First-principles data

crystal & symmetry & case & theory & remark & result & experimental value \\
\hline
BiNaSSe & I4_1md, #109 & - & PBEsol & - & computed lowest direct band-gap energy E_dir 0.776 eV & - \\
yttrium monochloride (YCl) & - & freestanding sheet, -1.2% biaxial strain in its plane & PBEsol+SOC & - & workfunction 4.79 eV & - \\
C3GeSi4 & P-4m2, #115 & - & PET-OMat-S (machine-learned potential) & - & ΔE_f 0.06 eV/atom & - \\
Al3CoRh4 & P3m1, #156 & - & PET-OMat-S (machine-learned potential) & - & G_H 88.40 GPa; Hill-averaged Young's modulus 227.1 GPa; c11 287.8 GPa; c12 99.80 GPa; c13 113.7 GPa; c33 363.7 GPa & - \\
CdZn2S2Se & Imm2 & on the lattice of MgZn2S2Se & PBEsol & - & hole eff. mass (directional harmonic avg.) 0.316 m_0 & - \\
Pb3Sn2S2Se3 & R3m & -3% biaxial strain in the (001) plane & MACE-MPA-0 (machine-learned potential) & - & strain energy per atom 9.830 meV/atom; mean in-plane stress σ_∥ (positive = tensile) -1.732 GPa & - \\
TiTaRe2 & Pmmm & +1% biaxial strain in the (010) plane & PBE & - & density of electronic states g(E) within roughly 0.2 eV on either side of the Fermi level 0.501 states/eV per atom & - \\
O2RuS2Sr2 & I4/mmm, #139 & -1.5% biaxial strain in the (110) plane & PBEsol & - & density of electronic states g(E) within roughly 0.2 eV on either side of the Fermi level 0.551 states/eV per atom; spin polarisation in the vicinity of the Fermi level -20.71 %; largest atomic spin magnetic moment 1.076 μ_B; strain energy per atom 5.299 meV/atom; mean in-plane stress σ_∥ (positive = tensile) -3.218 GPa & - \\
w-BN & P63mc & - & HSE06@PBE & - & computed lowest direct band-gap energy E_dir 9.992 eV & BN (hexagonal (layered), P63/mmc): smallest direct gap 6.42 eV (film, 300 K, photocurrent excitation spectroscopy) \\
Nb2O10TaV & Cm, #8 & at 10 GPa & HSE06 & - & computed lowest direct band-gap energy E_dir 2.947 eV & - \\
smithsonite (zinc(II) carbonate) & - & +1% biaxial strain in the (0001) plane & HSE06@PBE & - & computed lowest direct band-gap energy E_dir 6.807 eV & - \\
SnGeSSe & Pm & +3% biaxial strain in the (001) plane & r²SCAN+rVV10 & doubtful & hole eff. mass (directional harmonic avg.) 0.471 m_0 & - \\
CdMg2O3 & Immm, #71 & -1.5% biaxial strain in the (001) plane & optB88-vdW & - & strain energy per atom 4.998 meV/atom; mean in-plane stress σ_∥ (positive = tensile) -4.687 GPa & - \\
NaTi6Cr2O13 & R-3 & - & r2SCAN & - & magnetization M 0.00 Bohr magnetons per atom & - \\
Si5Sn & P3m1, #156 & - & PBE0 & - & computed lowest direct band-gap energy E_dir 1.628 eV & - \\
ScAlN2 & P4/mmm & +0.8% biaxial strain in the (100) plane & GW (G₀W₀@PBEsol) & - & computed band gap 1.74 eV & - \\
MnTe2Zn & Pmmm, #47 & +2.25% biaxial strain in the (010) plane & PBE & - & density of electronic states g(E) within roughly 0.4 eV on either side of the Fermi level 0.286 states/eV per atom; largest atomic spin magnetic moment 4.043 μ_B & - \\
Ge2PbSi & P-4m2, #115 & on the lattice of SnSiGe2 & LDA & - & density of electronic states g(E) within roughly 0.2 eV on either side of the Fermi level 0.084 states/eV per atom & - \\
Ag2MnRh & Fm-3m, #225 & at 3 GPa & PET-OMat-S (machine-learned potential) & - & volume 15.2 Å³/atom & - \\
Au3Be4Mg & R3, #146 & - & r2SCAN & - & density of electronic states g(E) within roughly 0.2 eV on either side of the Fermi level 0.179 states/eV per atom & - \\
BInP2 & P-4m2, #115 & +2% biaxial strain in the (001) plane & PBE & - & computed lowest direct band-gap energy E_dir 0.460 eV & - \\
Cd5SSe2Te2 & R3m & +0.5% uniaxial strain along [0001] & PBE & - & strain energy per atom 0.094 meV/atom; uniaxial tensile stress (negative in compression) 0.267 GPa & - \\
Ge2N8Si3Sn & C2, #5 & - & PBEsol & - & G_H 101.5 GPa; Hill-averaged Young's modulus 262.4 GPa; Voigt-Reuss-Hill Poisson ratio ν_VRH 0.293; H_V (empirical estimate) 15.32 GPa; polycrystalline longitudinal sound velocity 8.358 km/s & - \\
spinel nickel thioindate & - & - & PBE & - & computed band gap 0.00 eV & - \\
SeTe3W2 & P3m1, #156 & -0.8% biaxial strain in the (0001) plane & PBE+D3(BJ) & - & ε_⊥ (normal to the (0001) plane) 0.349 % & - \\
Hf2ZrTaO8 & Pmm2 & - & PBE & doubtful & density of electronic states g(E) within roughly 0.4 eV on either side of the Fermi level 0.292 states/eV per atom & - \\
IrNi5Pd2Si8 & Pm, #6 & +0.75% uniaxial strain along [100] & PET-OMAD-S (machine-learned potential) & - & volume 12.9 Å³/atom & - \\
Zr4AlIn & P-6m2 & - & PBEsol & - & ΔE_f -0.33 eV/atom & - \\
S2Se2SiSn & - & freestanding sheet, +3% biaxial strain in its plane & r2SCAN & - & ⟨d_NN⟩ 2.467 Å; out-of-plane distance between the outermost atoms 2.849 Å; smallest first-neighbour distance of tin 2.604 Å; longest Sn bond length in the first coordination shell 2.692 Å & - \\
bismuth antimonide (BiSb) & Fm-3m, #225 & - & LDA & - & B_0 62 GPa & - \\
Sc2InN3 & P-3m1 & at 3 GPa & PBE & - & minimum optical phonon frequency ω_min at the Γ point (imaginary modes negative) 117.7 cm^-1 & - \\
AsCsFe2Si & I4mm, #107 & +1% biaxial strain in the (001) plane & PET-OMat-S (machine-learned potential) & doubtful: it relaxed to a cell whose proportions differ from the given one's by over 8% & strain energy per atom 0.188 meV/atom; mean in-plane stress σ_∥ (positive = tensile) 0.136 GPa & - \\